DFT results

r2SCAN+rVV10 run on Tl2Se3Cl2 (C2) finished: net magnetization = 0.00 μ_B/atom
isotropic Eliashberg theory in r2SCAN run on RbNb₄O₅F (P4/mmm, #123) finished: r2SCAN superconducting transition temperature from isotropic Eliashberg theory = 0.0 K
r2SCAN+rVV10 run on MgGaF₅ (C222₁, #20) finished: frequency of the lowest-lying optic mode at the zone centre = 117 cm⁻¹, maximum zone-center phonon frequency with LO-TO splitting = 672 cm⁻¹
DFT-r2SCAN run on NaPF6 (Fm-3m) finished: mean atomic volume = 14.6 Å3/atom; vs expt.: volume = 13.79 Å³/atom (diffraction)
DFT-r2SCAN run on V₃IrB₄ (Pmmm, #47) finished: calculated density = 8.78 g cm⁻³, signed distance to the hull of all other phases (positive above) = 44 meV/atom, cohesive energy = 6.49 eV atom⁻¹, N(E_F) = 0.57 per eV per atom
DFT-r2SCAN run on LiClO₄ (Pna2₁, #33) finished: computed bandgap = 7.00 eV
HSE06 with spin-orbit coupling run on PbYO₂Cl (I4mm, #107) finished: uniaxial spin fraction at the CB edge (HSE06) = 50 %, CB-edge spin splitting Δ_c from HSE06 = 2 meV, HSE06+SOC band gap = 4.10 eV, valence-band-edge spin splitting calculated with HSE06 = 22 meV, HSE06 conduction-band-edge Rashba constant = 0.28 eV Å, overall single-axis fraction of the CBM spin texture (HSE06) = 50 %
DFT-r2SCAN run on Lu₂TaAlC₂ (P6₃/mmc, #194) finished: spectral bandwidth of optical hyperbolicity = 0.25 eV, chroma C* = 8, L* = 76, a* = 4, colour coordinate b* = 7, smallest eigenvalue of the plasma frequency tensor = 1.87 eV
DFT-r2SCAN run on RbNaZn3O4 (Cm) finished: static dielectric constant used in the polaron calculation = 9.6
r2SCAN+rVV10 run on TlYSe2 (P63/mmc) finished: mean atomic volume = 28.9 Å3/atom
PBEsol, of the electrons alone, at long wavelengths run on Ca₂AcAsO₆ (R3, #146) finished: refr. index = 2.056, birefringence magnitude = 0.020
DFT-r2SCAN run on CsCu₂Br₃ (Cmcm, #63) finished: calculated density = 4.71 g cm⁻³, signed distance to the hull of all other phases (positive above) = 0 meV/atom, cohesive energy = 3.02 eV atom⁻¹
r2SCAN+rVV10 run on Na₄AgAuBi₂ (P6̄m2, #187) finished: calculated density = 6.45 g cm⁻³, signed distance to the hull of all other phases (positive above) = 42 meV/atom, cohesive energy = 2.41 eV atom⁻¹, N(E_F) = 0.03 per eV per atom
Boltzmann equation in PET-MAD, on a structure that the potential relaxed and DFT didn't run on CaB₂O₄ (C2/c, #15), temperature: 300 finished: coherence (tunnelling) conductivity normalised to total κ_L at 300 K (BTE, MLIP force constants) = 8 %, relative contribution of four-phonon processes to the scattering of heat-carrying modes at 300 K, from the Boltzmann transport equation with a machine-learned potential = 18 %, mean free path above which phonons carry half of the heat at 300 K (Boltzmann transport, machine-learned potential) = 5.7 nm
r2SCAN+rVV10 run on Bi₄O₇ (P2₁, #4) finished: formation energy = -1.24 eV atom⁻¹
DFT (LDA) run on NaPbBi (P6̄m2, #187) finished: net magnetization = 0.00 μ_B/atom